Simulation summary

Q: What does r2SCAN give for orthorhombic BaCo<sub>2</sub>Ge<sub>2</sub>O<sub>7</sub> (space group Cmcm)?
A: The total magnetic moment per atom is 0.00 μB/atom.

Q: What does PBEsol give for PbGe2Se3 (space group P-3m1) (+1.6% biaxial strain in the (0001) plane)?
A: The computed band gap E<sub>g</sub> is 0.00 eV.

Task: estimate the WC result for orthorhombic Ag-Co compound Ag<sub>3</sub>Co (space group Imm2).
Answer: atomic volume 15.5 A^3/atom

Q: What does rev-vdW-DF2 give for monoclinic Sc<sub>4</sub>SeTe<sub>5</sub> (space group Cm)?
A: The mass density is 5.285 g/cm3, the average nearest-neighbor distance is 2.799 angstrom, the lattice constant a is 14.76 angstrom, the lattice constant b is 3.858 angstrom, the c-axis lattice parameter is 9.982 angstrom and the β (conventional cell) is 97.58 deg.

Q: What does r2SCAN give for orthorhombic V<sub>2</sub>GeO<sub>4</sub>F<sub>2</sub> (space group Pnma) (-1% biaxial strain in the (100) plane) (remark: doubtful: the run may have ended in a false, metastable or unconverged electronic or spin state)?
A: The average in-plane stress (tensile positive) is -0.404 GPa.

Task: estimate the revPBE result for half-Heusler yttrium platinum bismuthide.
Answer: atomic volume 25.9 A^3/atom

Q: What does r2SCAN+D4 give for cubic phosphorus trioxide (space group Fd-3m)?
A: The enthalpy of formation is -1.66 eV atom⁻¹.
In the lab, P4O6 (P21/m) shows a formation enthalpy of -1640.1 kJ/mol (298 K).

Q: What does HSE06@PBE give for monoclinic gallium aluminum nitride (Ga<sub>5</sub>AlN<sub>6</sub>) (space group Cm) (-1.2% uniaxial strain along [010])?
A: The computed band gap E<sub>g</sub> is 3.29 eV.

Q: What does MACE-MPA-0 (machine-learned potential) give for rhombohedral zirconium titanium nitride (Zr<sub>3</sub>Ti<sub>4</sub>N<sub>7</sub>) (space group R3m) (-1.5% uniaxial strain along [0001])?
A: The atomic volume is 10.7 A^3/atom.

Q: What does GLLB-SC give for galena (lead(II) sulfide)?
A: The electron effective mass m* is 0.20 m0.
Measurements on PbS (Fm-3m) find an electron mass of 0.1 m_e.

Task: estimate the PBE result for tetragonal lead scandium bismuth oxide (Pb<sub>2</sub>ScBiO<sub>6</sub>) (space group P4/mmm) (at 6 GPa).
Answer: atomic volume 14.1 A^3/atom

Task: estimate the GW (G0W0 from PBEsol) result for cubic lithium hydride (space group Fm-3m) (+1% uniaxial strain along [111]).
Answer: computed direct band gap 4.732 eV

Task: estimate the WC result for orthorhombic Ba<sub>2</sub>InSbTe<sub>5</sub> (space group Cmc2<sub>1</sub>).
Answer: electron effective mass m* 0.15 m0

Q: What does PBEsol give for rhombohedral yttrium scandium indium nitride (Y<sub>3</sub>Sc<sub>3</sub>InN<sub>7</sub>) (space group R3m) (+1.5% biaxial strain in the (0001) plane)?
A: The energy difference ΔE with respect to the unstrained lattice is 7.041 meV per atom and the average in-plane stress (tensile positive) is 5.912 GPa.

Q: What does LDA give for ZrGe2SiO8 (space group Cmm2)?
A: The lattice constant a is 6.201 angstrom, the lattice constant b is 6.358 angstrom, the c-axis lattice parameter is 5.844 angstrom, the mass density is 5.659 g/cm3 and the average nearest-neighbor distance is 1.837 angstrom.

Task: estimate the SevenNet-l3i5 (machine-learned potential) result for rhombohedral InBSb<sub>2</sub> (space group R3m).
Answer: atomic volume 26.6 A^3/atom

Q: What does LDA (VWN) give for rhombohedral Fe-Co-Ni compound Fe<sub>2</sub>CoNi (space group R3m)?
A: The electronic density of states near the Fermi level (within about 0.2 eV) is 1.346 states/eV per atom, the mean Fermi speed is 2.114 10⁵ m/s, the DOS spin polarization near E<sub>F</sub> is -48.26 % and the largest on-site spin moment is 2.458 μB.

Q: What does PBE give for FeCo2NiB2 (space group Fmm2) (-1% biaxial strain in the (100) plane)?
A: The total magnetic moment per atom is 0.66 μB/atom.

Task: estimate the PBE result for fcc magnesium.
Answer: atomic volume 23.0 A^3/atom
In the lab, Mg (P63/mmc) shows a volume of 23.79 Å³/atom (diffraction).

Q: What does SevenNet-l3i5 (machine-learned potential) give for Co2PtNi2 (space group R3m) (+2.4% biaxial strain in the (11-20) plane)?
A: The energy difference ΔE with respect to the unstrained lattice is 10.72 meV per atom and the average in-plane stress (tensile positive) is 5.913 GPa.

Q: What does r2SCAN+rVV10 give for HfZrCl6 (space group P312)?
A: The electronic density of states near the Fermi level (within about 0.2 eV) is 0.833 states/eV per atom.

Q: What does HSE03 give for 1T-HfSe2 (space group P-3m1)?
A: The computed direct band gap is 1.976 eV.
When it is measured, the smallest direct gap is 2.02 eV (1T, reflectivity).

Task: estimate the LDA result for CuCdZn4O6 (space group Cm) (remark: doubtful: it includes the strain energy of another functional's geometry).
Answer: enthalpy of formation -1.31 eV atom⁻¹

Task: estimate the PBE result for titanium dioxide-II (space group Pbcn) (-3% uniaxial strain along [010]).
Answer: lattice constant a 4.639 angstrom, lattice constant b 5.408 angstrom, c-axis lattice parameter 4.958 angstrom, mass density 4.265 g/cm3, average nearest-neighbor distance 1.883 angstrom and smallest first-neighbour distance of titanium 1.883 angstrom
When TiO2 (Pbcn) is measured, a = 4.531, b = 5.501, c = 4.906 Å (powder, on the paper's own axes). When unstrained TiO2 (srilankite, Pbcn) is measured, the density is 4.37 g/cm³.